DFT results

| Formula | Symmetry | Theory | Result | lab value |
|---|---|---|---|---|
| HfTa2Pt2S10 | P-1 | r²SCAN+D3(BJ) | lattice constant a 3.479 Å; lattice constant b 6.761 Å; lattice constant c 13.27 Å | - |
| K3YbV2O8 | P-3m1 | PBEsol | lattice constant a 5.872 Å; lattice constant c 7.520 Å | a = 5.845, c = 7.569 Å (single crystal, 293 K, single-crystal X-ray diffraction) |